Computed values

DFT (r2SCAN) predicts that a Si_As center in ordered In₀.₅Ga₀.₅As₀.₂₅Sb₀.₇₅ (#156) (on 1 of 4 sublattice sites) has a lattice constant a of 4.367 Å, a lattice constant c of 14.65 Å, a mean distance from the doped site to its 4 nearest neighbours of 2.529 Å and a change in volume per atom of -0.810 %.
MACE-MPA-0 (machine-learned potential) predicts that CaSn₂Te₃ (#164) has a formation energy of -0.73 eV/atom.
hybrid DFT (HSE06) predicts that a neutral Zr vacancy (site 2 of 2) in Zr2Ti2CrN5 (I4mm) (50-atom cell) (remark: not the ground state) has a largest spin moment on one atom of 2.681 μB.
DFT (PBEsol) gives the (101) surface of Cu₂LaZn₄ (#139) (8.0 Å thick film) a density of states within about 0.2 eV of the Fermi level of 0.568 states/eV per atom.
DFT (r2SCAN) predicts that a B_N center in MnN₃Sr₃ (#176) (on 1 of 12 sublattice sites) has a lattice constant a of 7.688 Å, a lattice constant c of 5.284 Å, a mean distance from the doped site to its nearest neighbour of 1.796 Å and a change in volume per atom of 2.362 %.
PBEsol+SOC predicts that the (100) surface of Cu2Ru3O8 (C2/m) (4.7 Å film) has a work function of 5.25 eV.
MACE-MPA-0+D3(BJ) (machine-learned potential) predicts that ordered Mg₀.₅Cd₀.₅Te (#8) has a formation energy of -0.58 eV/atom.
r2SCAN+SOC predicts that the (100) surface of AgW (#67) (9.4 Å thick film) has a density of states within about 0.2 eV of the Fermi level of 0.524 states/eV per atom.
hybrid DFT (HSE06) gives a Ti_Sn center in distrontium stannate (Sr₂SnO₄) (#138) (on 1 of 4 sublattice sites) a calculated widest gap near the Fermi level of 4.928 eV and a calculated gap between filled and empty levels of 4.928 eV. Measurements on undoped Sr2SnO4 (Cmce) find an optical gap of 4.6 eV (roughly, at an unstated temperature, by optical absorption).
vdW-DF2 predicts that the (100) surface of RbSbSr (#129) (8.4 Å thick film) has a surface energy of 0.48 J/m2.
DFT (PBEsol) predicts that AsGa₆N₅ (#157) has a volume of 12.8 Å³/atom.
DFT (r2SCAN) predicts that a Sn_Sb center (site 1 of 2) in ordered In₀.₇₅Ga₀.₂₅Sb (#5) (on 1 of 12 sublattice sites) has a density of states within about 0.4 eV of the Fermi level of 0.408 states/eV per atom.